DFT results

rhombohedral molybdenum(IV) sulfide, 2D sheet, number of layers: 2 / GLLB-SC / theoretical Eg^dir: 2.146 eV
SnGeO4 in I-4m2, no. 119, (100) facet, 5.8 Å thick film / HSE06@PBE / theoretical Eg^dir: 3.245 eV
elemental silicon, (001) facet, slab thickness 5.4 Å, H-passivated / DFT-r2SCAN / theoretical Eg^dir: 2.284 eV; vs lab value: bulk Si (Fd-3m): smallest direct gap = 3.5 eV (approximate value)
α-quartz germanium oxide in P3221, no. 154, (0001) facet, 7.6 Å thick film / DFT-r2SCAN / theoretical Eg^dir: 3.452 eV; vs lab value: bulk GeO2 (hexagonal, quartz type, P3121): band gap = 6.6 eV
anatase TiO2 in I41/amd, (110) surface, 5.3 Å film / DFT-HSE06 / theoretical Eg^dir: 4.455 eV; vs lab value: bulk TiO2 (anatase, I41/amd): smallest direct gap = 3.5 eV
lithia in Fm-3m, no. 225, (110) facet, 8.2 Å thick film / PBE+D3(BJ) / theoretical Eg^dir: 3.695 eV
AlOCl in Pmmn, sheet, 2 layers / DFT (LDA) / theoretical Eg^dir: 5.787 eV
hafnium titanate in C2, no. 5 / DFT-PBEsol / theoretical Eg^dir: 2.875 eV
anatase HfO2 in I41/amd / BLYP / theoretical Eg^dir: 4.662 eV; vs lab value: HfO2 (phase not stated): smallest direct gap = 5.9 eV
Al2GaP2As in Imm2, no. 44, (010) facet, 3.9 Å thick film / PBE0@PBE / theoretical Eg^dir: 3.522 eV
Li2AgBr3 in C2/m, no. 12, (010) facet, 6.0 Å thick film / PBE0@PBE / theoretical Eg^dir: 4.927 eV
HfZrO4 in Pc, (010) surface, 10.1 Å film / SCAN / theoretical Eg^dir: 3.932 eV
In3P2As in I-4m2, no. 119, (100) facet, 8.5 Å thick film / DFT-PBE / theoretical Eg^dir: 1.020 eV
In2GaP3 in Imm2, no. 44, (100) facet, 8.0 Å thick film / HSE06@PBE / theoretical Eg^dir: 2.057 eV
zirconium titanate in C2/m, no. 12, (110) facet, 7.4 Å thick film / r2SCAN+D3(BJ) / theoretical Eg^dir: 3.821 eV; vs lab value: bulk ZrTiO4 (alloy, Pbcn): band gap = 3.65 eV (diffuse reflectance at room temperature)
Hf2TiS3Se3 in Cm, no. 8 / HSEsol / theoretical Eg^dir: 1.008 eV